Formula & Symmetry & System & Method & Remark & Result & observed \\
\hline
WMoSe4 & C2/m, No. 12 & nanosheet, 3-layer-thick film & rVV10 & - & calculated bandgap energy 0.94 eV & Mo0.5W0.5Se2 (monolayer, P63/mmc): optical gap = 1.57 eV (monolayer, 300 K, photoluminescence) \\
ZrSn3Se8 & P-3m1, No. 164 & S on the Se site (S(Se)) (next to 3 Sn), substitution level 1/24 & PBE+D3(BJ) & - & lattice constant a 7.618 Å; unit cell dimension c 6.002 Å; average of the 3 shortest interatomic distances from the doping site 2.593 Å; change in average atomic volume -0.427 % & - \\
YSc5N6 & P2/m, No. 10 & - & PBE & - & heat of formation -1.85 eV per atom & - \\
ZrGa3 & C2/m, No. 12 & neutral B interstitial (B(i)), 32-atom supercell & PBE & - & density of states N(E) averaged over approximately EF ± 0.4 eV 0.296 states/eV per atom & - \\
Zr2Si & I4/mcm, No. 140 & (101) slab, 6.2 Å thick film & PBEsol & - & mean NN distance 2.703 Å; film thickness t from the outermost nuclear positions 4.588 Å; shortest interatomic distance 2.636 Å & - \\
Ga3PAsSb & P3m1 & (11-20) surface, 8.2 Å film & LDA & - & E_vac − E_VBM 4.97 eV & - \\
HfZrO4 & P21, No. 4 & - & PBE & - & average volume per atom 11.8 Å³ per atom & - \\
SnSi3 & R3m, No. 160 & (11-20) slab, 4.0 Å layer with hydrogen surface passivation & PBEsol & - & nucleus-to-nucleus film thickness excluding hydrogen atoms 2.114 Å; minimum interatomic distance excluding H atoms 2.342 Å & - \\
In2Ga4PAs5 & Pmm2 & Zn substituting for Ga (next to 3 As and 1 P), 1 in 8 & PBEsol & - & substitution energy E_sub 0.68 eV & - \\
NiWO4 & P2/c, No. 13 & (001) slab, 7.4 Å thick film & PBE & - & γ_surf 0.95 J/m² & - \\
SnSi2CGe2 & Imm2, No. 44 & (100) slab, 7.7 Å thick film & PBEsol & doubtful & density of states N(E) averaged over approximately EF ± 0.2 eV 0.231 states/eV per atom & - \\
orthorhombic CsPbBr3 & Pnma & (010) surface, 9.1 Å film & SevenNet-0 (machine-learned potential) & - & γ_surf 0.12 J/m² & - \\